DFT results

Formula  Space group  Case  observed  Theory  Remark  Result
cesium gold carbide CsAuC$_2$  P4/mmm  -  -  PBEsol  -  calculated E$_g$ (direct) 1.780 eV
Ge$_5$SnS$_5$Te  P3m1  -  -  PBE0-1/3  -  calculated bandgap energy 1.3 eV
intermetallic Pd$_2$CuSn$_4$  R-3m  -  -  HSE12  -  lowest optical phonon frequency at Γ (imaginary shown as negative) 51.52 1/cm
Ta3W2Cu  P4/mmm  -  -  r2SCAN+D3(BJ)-ATM  -  near-Fermi-level density of states (DOS, window half-width ≈ 0.4 eV) 0.811 states/eV per atom
tin monosulfide  I4$_1$md  -  SnS (Pnma): volume 24.19 Å³/atom (diffraction)  BLYP  -  atomic volume 29 Å3/atom
ordered Na$_{1.5}$Li$_{1.5}$H$_2$At  C222  -  -  PBEsol  -  average ε$_∞$ 4.491; orientationally averaged refractive index in the long-wavelength limit 2.119
intermetallic NiCu$_3$Ag$_2$  P-3m1  +2% uniaxial strain parallel to [0001]  -  r2SCAN  -  mean transverse normal strain -0.556 %
γ-H$_2$CdO$_2$  -  (001)-plane biaxial strain: +1%  -  BEEF-vdW  -  ΔE vs. the undeformed cell 0.176 meV per atom; average in-plane stress (σ$_{xx}$ + σ$_{yy}$)/2 (tensile > 0) 0.511 GPa
lithium thallium zirconium fluoride LiTlZrF$_6$  P312  -  -  MACE-MPA-0 (machine-learned potential)  -  atomic volume 18 Å3/atom
ZrHf$_2$C$_2$N  I4mm  -  -  HISS+SOC  -  near-Fermi-level density of states (DOS, window half-width ≈ 0.2 eV) 0.152 states/eV per atom
P2Se3  P-3m1  -  -  rVV10  -  Voigt–Reuss–Hill shear modulus 21.12 GPa; VRH Young's modulus 54.18 GPa; elastic tensor component C$_{11}$ 110.8 GPa; elastic tensor component C$_{12}$ 29.20 GPa; elastic tensor component C$_{13}$ 17.81 GPa
CdHg3Te4  Amm2  -  -  PBEsol  -  formation energy per atom -0.2 eV/atom
intermetallic SrCuIn$_3$  I4mm  fixed LaCuIn$_3$ cell  -  r2SCAN+SOC  -  near-Fermi-level density of states (DOS, window half-width ≈ 0.2 eV) 0.339 states/eV per atom
intermetallic AgAl$_5$  C2/m  -  -  r2SCAN+rVV10  -  atomic volume 16 Å3/atom
γ′-Co$_3$Ta  -  -  -  LAK  -  formation energy per atom 0.2 eV/atom
ordered In$_{0.6}$Ga$_{0.2}$Al$_{0.2}$P  R3m  -  -  r2SCAN  without LO-TO splitting  highest Γ-point phonon frequency 445 1/cm